Computed values

We ran HSEsol on hexagonal LaSH (P-6m2, No. 187) and found that its calculated Eg is 2.70 eV. When triclinic C2H7N3S2 (P-1, No. 2) is calculated with r²SCAN+rVV10, the calculated Eg is 1.65 eV. When wolframite-type NiMoO4 (P2/c, No. 13) ((001) in-plane biaxial strain of -1%) is calculated with PBEsol, the calculated Eg is 0.00 eV. Experiment gives unstrained NiMoO4 (P2/c) a band gap of 1.7 eV (polycrystal, 295 K, optical reflectance edge). When tetragonal CaSiN2 (P4/nmm, No. 129) is calculated with PBEsol, the calculated Eg is 0.33 eV. Experiment gives CaSiN2 (Pbca) an optical gap of 4.5 eV (at an unstated temperature, by diffuse reflectance). We ran GAM on orthorhombic K2UO4 (Cmmm, No. 65) and found that its calculated Eg is 1.73 eV. We ran rSCAN on rhombohedral Nb3W3Ga2 (R32, No. 155) ((11-20) plane strained biaxially by +1.5%, remaining dimensions unchanged) and found that its calculated Eg is 0.00 eV. We ran r²SCAN-L on B11 TiAu (P4/nmm, No. 129) (uniaxially strained by -0.8% along [001]) and found that its calculated Eg is 0.00 eV. When orthorhombic Ba3SiI2 (Immm, No. 71) is calculated with HSE06 (remark: doubtful), the calculated Eg is 0.28 eV. We ran MGGAC on monoclinic SnSi4O9 (C2, No. 5) (at 4.5 GPa) and found that its calculated Eg is 3.46 eV. When tetragonal FeRh4CuGa2 (P4/mmm, No. 123) is calculated with MGGAC, the calculated Eg is 0.00 eV. When orthorhombic BaIrGa2 (Cmcm, No. 63) is calculated with LDA, the calculated Eg is 0.00 eV. When trigonal ordered Sn0.5Ge0.125Si0.375 (P3m1, No. 156) (at 3 GPa) is calculated with vdW-DF3-opt2, the calculated Eg is 0.00 eV. We ran HSE06 on B7N3P3As (Imm2) and found that its calculated Eg is 1.13 eV. When monoclinic Pt3Si ((100) in-plane biaxial strain of -3%) is calculated with TM, the calculated Eg is 0.00 eV. When tetragonal LiCd2InSe4 (I-42m, No. 121) ((001) in-plane biaxial strain of -1.5%) is calculated with LDA, the calculated Eg is 0.92 eV. When cubic Ni (Pm-3n, No. 223) is calculated with HSE06, the calculated Eg is 0.00 eV. When Ni (Fm-3m) is measured, the band gap is 0 eV (a metal, no gap). When orthorhombic CaSc2O4 (Pnma, No. 62) is calculated with r²SCAN+rVV10, the calculated Eg is 4.00 eV. We ran r2SCAN on orthorhombic CsAuO (Cmcm, No. 63) and found that its calculated Eg is 1.78 eV. We ran LDA on trigonal Y2Pt3PdGa2 (P3m1, No. 156) and found that its calculated Eg is 0.00 eV. We ran N12-SX on L12-ordered Cu3Ag and found that its calculated Eg is 0.00 eV. We ran PBEsol on orthorhombic NiVO4 (Imma, No. 74) ((001) in-plane biaxial strain of -2.4%) and found that its calculated Eg is 0.00 eV. We ran PBEsol on TaNbO5 (Pm) (+2.4% biaxial strain in the (001) plane) and found that its calculated Eg is 1.44 eV. We ran r2SCAN on ZnInGaSe3Te (P1) (-1.2% uniaxial strain along [100]) and found that its calculated Eg is 1.51 eV. When rhombohedral HgCd3Se2Te2 (R3m, No. 160) ((10-10) plane strained biaxially by -3%, remaining dimensions unchanged) is calculated with HSE06, the calculated Eg is 0.69 eV.